First-principles data

AuBa$_2$Cl$_8$In (P4mm, #99); PBE+D3; DOS within ~0.4 eV of E$_F$ 0.121 states/eV per atom
LuO$_7$Si$_2$Y (C2, #5), +0.8% biaxial strain in the (001) plane; DFT-PBE; unit-cell edge length a 6.922 Å; cell parameter along the b axis 9.070 Å; c 4.741 Å; density ρ 4.932 g/cc; mean nearest-neighbour distance 1.755 Å; minimum first-shell distance around O 1.641 Å
Co$_2$CuTa (P4/mmm, #123); DFT-PBEsol; computed VBM–CBM gap 0.00 eV
Cs2LiMnC6N6 (Fm-3m); DFT (LDA); net spin moment 0.12 Bohr magnetons per atom
Ge$_2$PbSnTe$_5$ (P3m1, #156), +2% biaxial strain in the (0001) plane; rev-vdW-DF2; computed VBM–CBM gap 0.00 eV
Al$_2$O$_6$SrTi (I-42m, #121); hybrid DFT (HSE06); computed smallest direct gap 3.080 eV
Ba$_2$C$_6$CdOs (Fm-3m, #225); MACE-MPA-0 (machine-learned potential); cell volume per atom 16.8 Å³/atom
cubic O$_3$RuSr (Pm-3m, #221); TPSS; formation energy per atom -1.81 eV atom⁻¹
AgInLa$_2$Sb$_4$ (P-4m2, #115); DFT-PBEsol; computed VBM–CBM gap 0.00 eV
fluorite CdF$_2$, -3.6% biaxial strain in the (001) plane; PBEsol+D3(BJ); static dielectric constant 7.1 [measured: unstrained CdF2 (cubic fluorite, Fm-3m): static permittivity 8 (radio-frequency impedance)]
ordered Sr$_{0.5}$Ca$_{0.5}$PbO$_3$ (I-42m, #121); MACE-MPA-0 (machine-learned potential); frequency of the lowest Γ-point optical mode (negative values denote imaginary frequencies) -163.1 cm-1
LuNbO$_8$Si$_2$ (I-4m2, #119); MACE-MPA-0+D3(BJ) (machine-learned potential); bulk elastic modulus 211 GPa
HfO$_4$Si (P2, #3); DFT-PBEsol; cell volume per atom 15.5 Å³/atom [measured: HfO4Si (I41/amd): volume 10.73 Å³/atom (diffraction)]
O$_8$Si$_3$Zr (C2, #5); PET-OMat-S (machine-learned potential); cell volume per atom 18.4 Å³/atom
CoF$_9$Fe$_2$K$_3$ (P4/mmm, #123); PBE+U; largest single-site spin moment (m$_{max}$) 3.790 Bohr magnetons
LaYAl2O6 (R32), +3.6% uniaxial strain along [11-20]; r2SCAN+D3(BJ) (remark: doubtful: the cells may differ in a second way, such as a distortion that only some of them made, so their differences needn't come from the stated change); m$_e$* 1.12 m₀
Ge$_2$NiSi$_2$Zr (C2, #5); r2SCAN+rVV10; cell volume per atom 15.6 Å³/atom
ordered Ga$_{0.5}$Al$_{1.5}$O$_3$ (R-3, #148), -1% biaxial strain in the (0001) plane; GLLB-SC; computed smallest direct gap 7.845 eV [measured: Ga0.5Al1.5O3 (alloy, R-3c): band gap 7.88 eV (film, XPS energy-loss onset)]
epsilon-NTa (P-62m, #189), +1% biaxial strain in the (0001) plane; DFT (r2SCAN) (remark: doubtful); DOS within ~0.2 eV of E$_F$ 0.086 states/eV per atom
LiN$_3$Ti$_2$ (Cmcm, #63); DFT (LDA); computed VBM–CBM gap 0.00 eV
MnCoPt3Pd3 (P-4m2); revTPSS; net spin moment 0.95 Bohr magnetons per atom
CHfNTa (R3m, #160); DFT-PBE; formation energy per atom -1.11 eV atom⁻¹
ordered W$_{0.5}$Mo$_{0.5}$N (Pmm2, #25), +6.75% shear strain between [010] and [100]; LAK; DOS within ~0.2 eV of E$_F$ 0.523 states/eV per atom; average electron speed at the Fermi level 5.349 10⁵ m/s
BeSeTeZn (P3m1, #156); DFT-PBEsol; Θ$_D$ (elastic) 287.2 K